With r²SCAN+rVV10, we obtain for the copper gold iodide CuAuI₂ (space group Pm, No. 6) a volume of 29.2 Å³ per atom.

With r²SCAN+rVV10, we obtain for the potassium sodium aluminum phosphide KNa₂AlP₂ (space group Ibam, No. 72) a volume of 24.8 Å³ per atom.

With DFT (r2SCAN), we obtain for the hafnium titanium nickel antimonide Hf₃Ti₃NiSb₂ (space group P6̄2m, No. 189) a volume of 19.2 Å³ per atom.

With DFT (r2SCAN), we obtain for the Mo-Fe compound Mo₂Fe (space group I4/mcm, No. 140) a volume of 14.1 Å³ per atom.

With DFT (r2SCAN), we obtain for ordered Hf₀.₅Ti₁.₅Zn (space group P4mm, No. 99) a volume of 16.9 Å³ per atom.

Calculations on the Nb-Pd-Cu compound Nb₂PdCu (space group P4/mmm, No. 123) with DFT (r2SCAN) yield a volume of 15.5 Å³ per atom.

Calculations on the Ca-Mg-Sn compound Ca₂MgSn₅ (space group Pbam, No. 55) with DFT (r2SCAN) yield a volume of 26.0 Å³ per atom.

Calculations on Rb3CePa2Te6 (space group C2/m) with r²SCAN+rVV10 yield a volume of 38.4 Å³ per atom.

With r²SCAN+U+rVV10, we obtain for the potassium manganese chloride K₂MnCl₄ (space group P2₁/c, No. 14) a volume of 28.4 Å³ per atom.

Calculations on MgPdSn (space group F-43m) with DFT (r2SCAN) yield a volume of 20.8 Å³ per atom.

Calculations on the actinium phosphide AcP₂ (space group Cc, No. 9) with r²SCAN+rVV10 yield a volume of 25.2 Å³ per atom.

Calculations on Pd6Cu5Se (space group Immm) with DFT (r2SCAN) yield a volume of 13.7 Å³ per atom.

With DFT (r2SCAN), we obtain for the Fe-Ni compound FeNi (space group Pmmn, No. 59) a volume of 11.2 Å³ per atom. In experiments on FeNi (P4/mmm), the volume is 11.49 Å³/atom (diffraction).

With DFT (r2SCAN), we obtain for ErSbO4 (space group P21/c) a volume of 12.2 Å³ per atom.

Calculations on the Mg-V-Ru-Rh compound MgVRuRh (space group F4̄3m, No. 216) with DFT (r2SCAN) yield a volume of 13.8 Å³ per atom.

Calculations on the strontium silver aluminum sulfide SrAg₂AlS₄ (space group I222, No. 23) with DFT (r2SCAN) yield a volume of 21.7 Å³ per atom.